Compound, Space group, Case, Method, Remark, Result, observed
GaSb (gallium antimonide), "R-3m, rhombohedral", -, hybrid DFT (HSE06), doubtful, calculated smallest direct gap 0.704 eV, GaSb (F-43m): band gap 0.67 eV
ZrS2, P63mc, "-4.5% biaxial strain in the (0001) plane, other dimensions held", HSE06+D3, -, "calculated smallest direct gap 2.309 eV; energy relative to the unstrained cell 53.95 meV/atom; mean in-plane stress, positive in tension -8.829 GPa", -